Calculated properties

At the r2SCAN level, LiCuZr2S4 (C2/m) shows a magnetic moment of 0.00 μ_B/atom.
According to r2SCAN+U, iron(II) titanate (Immm, no. 71) has a maximum atomic magnetic moment μ_max of 3.70 Bohr magnetons, a magnetisation μ_0M of 0.45 T and an energy change from FM to the most stable non-FM ordering of -9 meV per magnetic atom. Experiment gives FeTiO3 (ilmenite, R-3) an ordered moment of 4 μB (for Fe).
According to r2SCAN, Cs₂Li₃CrO₄ (cesium lithium chromium oxide) (Ibam, no. 72) has a heat of formation of -1.75 eV/atom.
At the r2SCAN+rVV10 level, LuBiV₂O₈ (lutetium bismuth vanadium oxide) (I-4m2, no. 119) shows a D_calc of 6.34 g/cc, an E_compound − E_competing phases of 20 meV/atom and an energy of cohesion of 6.03 eV/atom.
At the r2SCAN level, CaHSI (P63mc) shows an ε_elec from r2SCAN of 3.49.
According to PBE, intermetallic TmMg₃ (R-3m, no. 166) has a volume per atom of 24.8 A^3/atom.
At the PBE level, RhSb2 (P21/c) shows a D_calc of 8.49 g/cc, an E_compound − E_competing phases of -33 meV/atom, an energy of cohesion of 4.15 eV/atom and an electronic DOS g(E_F) of 0.04 per eV per atom. In the lab, RhSb2 (P21/c) shows a density of 8.89 g/cm³ (X-ray).
According to r2SCAN, KSb(PO₄)₂ (C2/m, no. 12) has a heat of formation of -2.15 eV/atom.
According to r2SCAN, Na₄Ca₄La₂O₉ (sodium calcium lanthanum oxide) (Cmmm, no. 65) has a volume per atom of 15.2 A^3/atom.
According to r2SCAN+rVV10, Ra₂MnO₄ (radium manganese oxide) (Fmm2, no. 42) has a D_calc of 8.70 g/cc, an E_compound − E_competing phases of 39 meV/atom and an energy of cohesion of 5.19 eV/atom.
At the DD-r2SCANH with spin-orbit coupling level, molybdenum(VI) oxide (Ima2, no. 46) shows a computed electronic band gap of 1.21 eV. In experiments on MoO3 (orthorhombic alpha-MoO3, Pnma), the band gap is 3.2 eV.
According to r2SCAN+U+rVV10, NaAgMnCl₄ (sodium silver manganese chloride) (P2/m, no. 10) has a volume per atom of 23.4 A^3/atom.